DFT results

NiCr2O7 (R-3, rhombohedral) / r²SCAN+U+rVV10 / volume 15.0 Å³ per atom
Ba3SnSeS3 (R3m, rhombohedral) / r2SCAN / volume 33.3 Å³ per atom
BiTa3O9 (P21/m) / r2SCAN / volume 12.9 Å³ per atom
SrBi12Sc10ZrO36 (P1, triclinic) / r2SCAN / volume 14.0 Å³ per atom
GeTe (Pnma, orthorhombic) / r²SCAN+rVV10 / volume 28.4 Å³ per atom [measured: GeTe (Fm-3m): volume = 26.81 Å³/atom (diffraction)]
CuV2O5 (P-1) / r²SCANh / volume 11.3 Å³ per atom
Mg2Sc2Ti2O9 (P-3c1, trigonal) / HSE06 / volume 10.7 Å³ per atom
HfTi4N5 (I4/m) / r2SCAN / volume 10.0 Å³ per atom
Au2AlGe3As (Pmma, orthorhombic) / r2SCAN / volume 21.5 Å³ per atom
KCo4Ga6 (P4/mmm, tetragonal), no spin / r2SCAN / volume 16.5 Å³ per atom
Mg3RuW4O16 (P-1, triclinic) / r²SCAN+U / volume 10.9 Å³ per atom
Hg3Sb2O2F12 (R-3m, rhombohedral) / r²SCAN+rVV10 / volume 17.8 Å³ per atom
Ba3PbN (Pm-3m) / r2SCAN / volume 34.3 Å³ per atom
Ca4TiGe3O12 (R-3, rhombohedral) / r2SCAN / volume 11.7 Å³ per atom
Ba2MgS3 (Pnma, orthorhombic) / r²SCAN+rVV10 / volume 27.4 Å³ per atom
Mg12Ni5Ti2O21 (C2) / r2SCAN / volume 9.6 Å³ per atom
PbUO4 (Pbcm, orthorhombic) / HSE06+D3 / volume 14.8 Å³ per atom
CrSnF7 (P2_1/c, monoclinic) / r2SCAN / volume 12.6 Å³ per atom
Li2(NH3)Te (C2/m, monoclinic) / vdW-DF3-opt2 / volume 14.4 Å³ per atom
CsTi28B32O8N8 (R-3m, rhombohedral) / r²SCAN+rVV10 / volume 10.1 Å³ per atom
SrCu2O2 (I4_1/amd, tetragonal) / r2SCAN / volume 14.6 Å³ per atom
Mn2Fe3Sb4 (C2/m, monoclinic) / r2SCAN / volume 19.2 Å³ per atom
W3Ni3C (Fd-3m, cubic) / r2SCAN / volume 11.9 Å³ per atom
Ta9Nb3In5C8 (Pmm2) / PBEsol / volume 14.2 Å³ per atom
ScZr2As (P42/n) / r2SCAN / volume 20.8 Å³ per atom
Y6Pd16In7 (Fm-3m, cubic) / r2SCAN / volume 19.3 Å³ per atom
Zr(CO3)(OH)2 (P2_1, monoclinic) / r2SCAN / volume 8.5 Å³ per atom
LiCaAs (P6_3/mmc, hexagonal) / r²SCAN+rVV10 / volume 20.4 Å³ per atom
Lu3Ir4Si4 (Immm, orthorhombic) / LDA / volume 15.8 Å³ per atom
Cu4Zr6N6Se5 (R-3m, rhombohedral) / r2SCAN / volume 15.4 Å³ per atom
MnMoN2 (Pbcm, orthorhombic) / r2SCAN / volume 10.0 Å³ per atom
Bi26ThSe19S3 (R3) / vdW-DF-cx / volume 29.6 Å³ per atom